Formula	Space group	Case	Method	Modulus of elasticity in shear [GPa]	Tensile modulus [GPa]	measured
FeNiB2	Pmc2_1	-	r²SCAN	130	329	-
YNi4In	F-43m	-	PBE	53.2	141	-
NaB2F7	C2	-	r²SCAN	5.5	14	-
TlBSe3	Cc	-	r2SCAN+rVV10	13	34	-
V2BeB3	P6_3/mmc	-	r²SCAN	243.5	558	-
K2HgSnSe4	I-42m	-	r2SCAN+rVV10	15	38	-
CaYbS2	P4/mmm	-	r²SCAN	48.6	116	-
ε-FeSi	-	non-spin-polarized	r2SCAN+rVV10	171	418	FeSi (P213): shear modulus 116.5 GPa (ultrasonic interferometry with synchrotron X-rays), Young's modulus 310 GPa